Computed values

crystal; space group; case; theory; calculated VBM–CBM gap [eV]; experiment
ZrTa3C4; Pm-3m; -; PW91; 0.00; -
rock-salt LiBr; Fm-3m; (001) surface, 16.5 Å film; HSE06@PBE; 5.99; bulk LiBr (NaCl structure, Fm-3m): band gap = 7.95 eV
ordered Mg₀.₅Zn₀.₅Se(101̄0) surface; P6₃mc; thickness t = 7.2 Å; PBE; 1.86; -
ordered GaTe₀.₅Se₀.₅; R3m; ultrathin sheet, 2 ML; PBE+D3(BJ); 0.94; GaTe0.5Se0.5 (alloy, monoclinic, C2/m): band gap = 1.8 eV (nanostructure, photoluminescence)